CsCl-type RhAl / DFT (r2SCAN) / density of states within about 0.2 eV of the Fermi energy: 0.241 states/eV per atom / mean carrier speed at the Fermi energy: 6.084 10⁵ m/s
Ti2ZrMoC4 (C2/m), +2.25% biaxial strain in the (001) plane / DFT (PBE) / density of states within about 0.2 eV of the Fermi energy: 0.356 states/eV per atom
cubic GeSn₇ (P4̄3m), [110] axis strained uniaxially by +0.8% / DFT (r2SCAN) / density of states within about 0.2 eV of the Fermi energy: 0.056 states/eV per atom / strain-induced change in total energy: 0.416 meV/atom / σ (uniaxial, tension positive): 0.537 GPa
tetragonal Eu₂ZnSe₃ (I4/mmm) / rev-vdW-DF2 (remark: doubtful) / density of states within about 0.2 eV of the Fermi energy: 1.143 states/eV per atom / spin polarization near EF: 90.30 %
trigonal PbReSe₄ (P3m1), 0.5 GPa / rev-vdW-DF2 / density of states within about 0.2 eV of the Fermi energy: 0.761 states/eV per atom / spin polarization near EF: 14.85 % / maximum atom-resolved spin moment: 0.754 Bohr magnetons
hexagonal NiTe, (0001) biaxial strain, ε∥ = -1.5%, ε⊥ = 0 / DFT (PBE) / density of states within about 0.2 eV of the Fermi energy: 0.579 states/eV per atom
trigonal TiTaSeTe₃ (P3m1) / rev-vdW-DF2 / density of states within about 0.2 eV of the Fermi energy: 0.727 states/eV per atom
rhombohedral GaTaCGe (R3m) / DFT (PBE) / density of states within about 0.2 eV of the Fermi energy: 0.387 states/eV per atom / mean carrier speed at the Fermi energy: 6.792 10⁵ m/s
Au3Ag3Sn2 (Pm) / vdW-DF-C09 (remark: doubtful) / density of states within about 0.2 eV of the Fermi energy: 0.301 states/eV per atom
tetragonal SrNbO₃ (P4/mbm) / optB88-vdW / density of states within about 0.2 eV of the Fermi energy: 0.248 states/eV per atom
rhombohedral FePd (R3̄m) / DFT (PBEsol) / density of states within about 0.2 eV of the Fermi energy: 0.849 states/eV per atom / mean carrier speed at the Fermi energy: 3.847 10⁵ m/s / spin polarization near EF: -67.20 % / maximum atom-resolved spin moment: 2.848 Bohr magnetons [experiment: FePd (P4/mmm): ordered moment 3.01 μB (powder, for Fe, neutron diffraction at room temperature)]
tetragonal Pb₂BiNbO₆ (P4/mmm) / DFT-LDA / density of states within about 0.2 eV of the Fermi energy: 0.214 states/eV per atom